We ran MVS on V₂NbTiN₄ (P4/mmm) (+2% biaxial (110) strain at constant perpendicular cell length) and found that its mean density of states in a window of roughly ±0.2 eV centred on EF is 0.731 states/eV per atom.
As measured, unstrained MgSiP2 (I-42d) has a volume of 20.65 Å³/atom (diffraction). When chalcopyrite MgSiP₂ (+1% [100] uniaxial strain) is calculated with r²SCAN, the cell volume per atom is 20.8 Å3/atom.
When Zn₂Ru₂LaC (P4/mmm) is calculated with optB88-vdW, the E_f is -0.32 eV per atom.
When Sr2ZrTiO6 (P4/mmm) (on the lattice of Ba2ZrTiO6) is calculated with GW (G0W0@r²SCAN), the calculated direct gap Eg,dir is 3.852 eV and the median energy of optical transitions is 8.894 eV.
When double perovskite CoCa₂TeO₆ (antiferromagnetic order between adjacent (001) planes) is calculated with r²SCAN, the magnetic moment per atom is 0.00 μ_B/atom.
When Zr₂SrCaO₆ (I-42m) (under 4 GPa pressure) is calculated with DD-r²SCANH, the calculated direct gap Eg,dir is 6.231 eV.
We ran EAM (force field) on NiCu7 (I4/mmm) and found that its B0 is 136 GPa.
When UCaO4 (R-3m) is calculated with revTPSS, the hole effective mass (harmonic mean over directions) is 1.710 m_0.
When Co₆ZrGe₄Si₂ (P-6m2) ((0001) biaxial strain, ε = +3%) is calculated with LDA, the calculated band gap is 0.00 eV.
When beta-Cr₂N (+2% [1-100] uniaxial strain) is calculated with r²SCAN-L, the mean density of states in a window of roughly ±0.2 eV centred on EF is 1.080 states/eV per atom, the strain-induced change in total energy is 3.329 meV per atom and the longitudinal stress in uniaxial tension (+) or compression (−) is 6.307 GPa.
We ran PBEsol on Ga₄Au₃NiCa₂ (P-4m2) ((100) biaxial strain, ε = +2.4%) and found that its cell volume per atom is 19.2 Å3/atom.
When C₁₄H₁₂Cl₆Si₂ (P-1) is calculated with GLLB-SC (remark: doubtful), the me* is 3.78 m_0.
When MgCd3Zn2Se6 (Cm) (-0.5% biaxial strain in the (001) plane) is calculated with AK13, the me* is 0.23 m_0.
When LaClAt₂ (R3m) is calculated with HSE06+D3, the cell volume per atom is 40.0 Å3/atom.
When GdLaO3 (P63/mmc) is calculated with MACE-MPA-0 (machine-learned potential), the second-order elastic constant C44 is 42.00 GPa, the VRH Poisson's ratio is 0.349, the polycrystalline longitudinal elastic wave velocity vl is 5.032 km s⁻¹, the vt (polycrystal) is 2.420 km s⁻¹ and the Debye temperature (elastic) is 311.4 K.
When HfFeMnGe₂ (I-4m2) is calculated with PBEsol+DMFT, the largest local d moment surviving at long times in the paramagnet is 2.470 Bohr magnetons and the max. instantaneous d moment is 2.877 Bohr magnetons.
When CuAgRuCo (Pmm2) is calculated with r²SCAN, the mean density of states in a window of roughly ±0.2 eV centred on EF is 0.659 states/eV per atom, the average electron speed at the Fermi level is 4.274 10⁵ m/s, the spin polarization around the Fermi energy is -18.88 %, the GH is 55.78 GPa, the isotropic Young's modulus in the Voigt–Reuss–Hill (VRH) scheme is 150.5 GPa and the maximum spin magnetic moment on a single atom is 2.023 Bohr magnetons.
We ran OFR2 on Ni₉Ir₂Cr (P4/mmm) (using the CrFe₂Ni₉ cell parameters) and found that its mean density of states in a window of roughly ±0.4 eV centred on EF is 1.532 states/eV per atom, its spin polarization around the Fermi energy is 12.70 % and its maximum spin magnetic moment on a single atom is 2.380 Bohr magnetons.
When Pb₄SSe₂Te (Imma) (Imma atomic arrangement with 62% mixed pairs) is calculated with HLE16, the calculated band gap is 1.27 eV.
We ran MS1 on Zr3Pd4In2 (P-3m1) (at 9 GPa) and found that its mean density of states in a window of roughly ±0.2 eV centred on EF is 0.487 states/eV per atom.
We ran TM on ZnSeO₄ (I4₁/a) and found that its threshold energy for strong absorption (10 per micrometer) is 4.012 eV, its reflectivity at 589 nm is 12.66 %, its index of refraction n for 589 nm light is 2.105, its extinction coefficient k at 589 nm is 0.000, its index of refraction n for 193 nm light is 2.148 and its extinction coefficient k at 193 nm is 0.543.
When TlPd₅Sb (P4/mmm) is calculated with PET-OMAD-S (machine-learned potential) (remark: without LO-TO splitting), the highest-frequency Γ mode without LO–TO splitting is 216 1/cm.
When Al5InP2As4 (P3m1) is calculated with HSE06, the calculated band gap is 1.47 eV.
We ran PBEsol on W₄Nb₂TaHf (C2/m) and found that its cell volume per atom is 16.7 Å3/atom.
When V₂WHfC₄ (C2/m) is calculated with r²SCAN+D3(BJ), the mean density of states in a window of roughly ±0.2 eV centred on EF is 0.409 states/eV per atom.
When LaCaSe₂ (P4/mmm) is calculated with PET-MAD-S 1.6 (machine-learned potential), the second-order elastic constant C44 is 21.99 GPa, the VRH Poisson's ratio is 0.276, the polycrystalline longitudinal elastic wave velocity vl is 4.655 km s⁻¹, the vt (polycrystal) is 2.591 km s⁻¹ and the Debye temperature (elastic) is 285.0 K.
We ran TM on Mg3N2 (P-3m1) (-1.5% biaxial strain in the (11-20) plane) and found that its me* is 0.18 m_0.
We ran PBEsol+D3 on chalcopyrite AlCuTe₂ and found that its me* is 0.10 m_0.
When C7H6N4S (P-1) (at 1 GPa) is calculated with optB88-vdW, the calculated band gap is 1.92 eV.
We ran r²SCAN+D3(BJ) on Zr₂Sn₃SSe₉ (P3m1) and found that its calculated band gap is 0.58 eV.
We ran PBEsol on MoB-type WB (+3% [100] uniaxial strain) and found that its mean density of states in a window of roughly ±0.2 eV centred on EF is 0.303 states/eV per atom, its strain-induced change in total energy is 11.31 meV per atom and its longitudinal stress in uniaxial tension (+) or compression (−) is 11.76 GPa.
We ran r²SCAN on Zn₆Ta₇ (R-3m) and found that its cell volume per atom is 15.8 Å3/atom.